Simulation summary

1. La$_2$SbF$_2$Cl [P4mm]: PET-MAD-S 1.6 (machine-learned potential) (remark: doubtful: the cell is unstable against strain in DFT) VRH shear modulus G 18.35 GPa, Hill-averaged Young's modulus 50.76 GPa, elastic modulus C$_{11}$ 110.2 GPa, elastic modulus C$_{12}$ 41.24 GPa, elastic modulus C$_{13}$ 64.47 GPa, elastic modulus C$_{33}$ 89.23 GPa
2. Sr$_2$TiPbO$_6$ [Fm-3m]: SevenNet-l3i5 (machine-learned potential) VRH shear modulus G 63.69 GPa, Hill-averaged Young's modulus 166.3 GPa, elastic modulus C$_{11}$ 244.9 GPa, elastic modulus C$_{12}$ 91.75 GPa, elastic modulus C$_{44}$ 56.29 GPa, Hill-averaged Poisson ratio 0.306
3. ZB indium(III) phosphide: DFT (PBE) VRH shear modulus G 30.95 GPa, Hill-averaged Young's modulus 79.08 GPa, elastic modulus C$_{11}$ 86.31 GPa, elastic modulus C$_{12}$ 45.65 GPa, elastic modulus C$_{44}$ 41.03 GPa; vs observed: shear modulus 33 GPa, Young's modulus 89 GPa, C11 102.8 GPa (sphalerite), C12 56.1 GPa (298 K), C44 45.6 GPa
4. FePdPtNi [Pmmm]: EAM (force field) VRH shear modulus G 52.18 GPa, Hill-averaged Young's modulus 143.7 GPa
5. ordered Hf$_{0.75}$Zr$_{0.25}$Se$_2$ [P-1]: PET-MAD-S 1.6+D3(BJ) (machine-learned potential) VRH shear modulus G 22.41 GPa, Hill-averaged Young's modulus 54.77 GPa, largest normal-mode wavenumber at the simulation cell's Brillouin-zone center 235.4 cm-1, energy difference ΔE with respect to the C2/m ordered configuration 0.063 meV/atom, Hill-averaged Poisson ratio 0.222
6. potassium hexabromoselenate [Fm-3m]: DFT (r2SCAN) VRH shear modulus G 7.75 GPa, Hill-averaged Young's modulus 19.86 GPa, elastic modulus C$_{11}$ 22.40 GPa, elastic modulus C$_{12}$ 11.51 GPa, elastic modulus C$_{44}$ 9.82 GPa; vs observed: C11 23.2 GPa (Brillouin scattering / ultrasonics), C12 13.5 GPa (Brillouin scattering / ultrasonics), C44 9.3 GPa (Brillouin scattering / ultrasonics)
7. CdMgSn2O6 [R3]: MACE-MPA-0 (machine-learned potential) VRH shear modulus G 56.49 GPa, Hill-averaged Young's modulus 148.6 GPa, elastic modulus C$_{11}$ 258.5 GPa, elastic modulus C$_{12}$ 120.7 GPa, elastic modulus C$_{13}$ 75.41 GPa, elastic modulus C$_{33}$ 181.8 GPa
8. MgZn$_2$O$_3$ [P3m1]: DFT (LDA) VRH shear modulus G 43.76 GPa, Hill-averaged Young's modulus 119.7 GPa, elastic modulus C$_{11}$ 233.8 GPa, elastic modulus C$_{12}$ 121.9 GPa, elastic modulus C$_{13}$ 101.5 GPa
9. PbFeO$_2$ [P4/mmm]: MACE-MPA-0 (machine-learned potential) (remark: doubtful: it relaxed to a cell whose proportions differ from the given one's by over 8%) VRH shear modulus G 53.72 GPa, Hill-averaged Young's modulus 140.2 GPa, elastic modulus C$_{11}$ 202.9 GPa, elastic modulus C$_{12}$ 118.7 GPa, elastic modulus C$_{13}$ 70.05 GPa, elastic modulus C$_{33}$ 169.6 GPa
10. wurtzite Si$_{0.5}$Ge$_{0.5}$ [P6$_3$mc]: GFN1-xTB (tight binding) VRH shear modulus G 38.04 GPa, Hill-averaged Young's modulus 97.74 GPa, energy relative to the P3m1 phase 7.44 meV/atom
11. CoIr$_2$Si$_6$ [P-3m1]: PET-OMat-S (machine-learned potential) VRH shear modulus G 44.64 GPa, Hill-averaged Young's modulus 123.2 GPa, elastic modulus C$_{11}$ 226.6 GPa, elastic modulus C$_{12}$ 118.2 GPa, elastic modulus C$_{13}$ 161.6 GPa, elastic modulus C$_{33}$ 220.7 GPa
12. Co$_4$NiSi$_{10}$ [I4/m]: PET-OMat-S (machine-learned potential) VRH shear modulus G 62.32 GPa, Hill-averaged Young's modulus 165.9 GPa, elastic modulus C$_{11}$ 235.3 GPa, elastic modulus C$_{12}$ 123.1 GPa, elastic modulus C$_{13}$ 132.3 GPa, elastic modulus C$_{33}$ 224.4 GPa